Task: estimate the r2SCAN result for Fe2Mn3Ni4Si3O16 in R3m, #160.
Answer: V/N 9.9 Å³ per atom

Q: What does r2SCAN give for WSc3N5 in I-4m2, #119?
A: The V/N is 12.5 Å³ per atom.

Q: What does r²SCAN+rVV10 give for Zr2GeO6 in C2/c, #15?
A: The V/N is 10.7 Å³ per atom.

Q: What does r²SCAN+U give for VHfAg2O5 in Pna21, #33?
A: The V/N is 13.5 Å³ per atom.

Q: What does r²SCAN+U give for Mn2F5 in Cmmm?
A: The V/N is 14.7 Å³ per atom.

Q: What does r2SCAN give for Sc7N in P-3m1, #164?
A: The V/N is 21.4 Å³ per atom.

Q: What does r²SCAN+U give for NiCu3O5 in P-1, #2?
A: The V/N is 10.6 Å³ per atom.

Task: estimate the r²SCAN+rVV10 result for Mg5Se3 in R-3m, #166.
Answer: V/N 22.4 Å³ per atom

Task: estimate the r2SCAN result for InRuO3 in R32.
Answer: V/N 11.8 Å³ per atom

Task: estimate the r²SCAN+rVV10 result for Te2S in Pmc21, #26.
Answer: V/N 29.9 Å³ per atom

Q: What does r2SCAN give for Ti3InN3 in P4/nmm, #129?
A: The V/N is 12.0 Å³ per atom.

Task: estimate the r²SCAN+rVV10 result for ZrScAg3Te5 in P21/m, #11.
Answer: V/N 26.3 Å³ per atom

Task: estimate the r²SCAN+U result for Ir2Co3O7 in Pmn21, #31.
Answer: V/N 10.2 Å³ per atom

Task: estimate the r²SCAN+rVV10 result for P3O7 in Pnma, #62.
Answer: V/N 12.0 Å³ per atom

Q: What does r²SCAN+rVV10 give for ordered Ge0.5Si0.5Se2 in C2/m, #12?
A: The V/N is 26.8 Å³ per atom.

Task: estimate the r²SCAN+rVV10 result for LaAsTe in Pnma.
Answer: V/N 28.5 Å³ per atom
When LaAsTe (Pnma) is measured, the volume is 28.05 Å³/atom (153 K, diffraction).

Q: What does r²SCAN+rVV10 give for ZnAg2Sb in I4/mmm, #139?
A: The V/N is 18.7 Å³ per atom.

Q: What does r²SCAN+rVV10 give for Zr2PON in P3m1, #156?
A: The V/N is 14.3 Å³ per atom.

Q: What does r2SCAN give for PbSi6 in R-3m, #166?
A: The V/N is 22.8 Å³ per atom.

Q: What does r2SCAN give for Be2LiBO4 in I-4, #82?
A: The V/N is 6.9 Å³ per atom.

Task: estimate the r2SCAN result for ordered CuTe0.2S0.8 in P1, #1.
Answer: V/N 18.3 Å³ per atom

Task: estimate the r2SCAN result for SrTiCu in P4/nmm.
Answer: V/N 28.1 Å³ per atom

Q: What does r²SCAN+rVV10 give for VRu2O7 in Pnma, #62?
A: The V/N is 11.3 Å³ per atom.

Q: What does r2SCAN give for lithium rhenate(VII) in C2/m, #12?
A: The V/N is 13.7 Å³ per atom.
As measured, LiReO4 (P-1) has a volume of 14.47 Å³/atom (diffraction).

Q: What does r2SCAN give for B2S in P-3m1, #164?
A: The V/N is 10.1 Å³ per atom.

Task: estimate the r2SCAN result for V4La2Li3O12 in Cmmm, #65.
Answer: V/N 10.9 Å³ per atom

Q: What does r²SCAN+rVV10 give for HoGaBr6 in C2/m?
A: The V/N is 33.4 Å³ per atom.

Task: estimate the r2SCAN result for ZrCr2YO6 in P21, #4.
Answer: V/N 10.6 Å³ per atom

Task: estimate the r2SCAN result for AlIr4MnB2 in R-3m, #166.
Answer: V/N 12.3 Å³ per atom

Q: What does r2SCAN give for PtRh2Zr in P4/mmm, #123?
A: The V/N is 15.5 Å³ per atom.

Task: estimate the r²SCAN+rVV10 result for Ru2P2S in Pnnm, #58.
Answer: V/N 15.8 Å³ per atom

Q: What does r2SCAN give for AuCu2CoReGe in I4/mmm, #139?
A: The V/N is 13.6 Å³ per atom.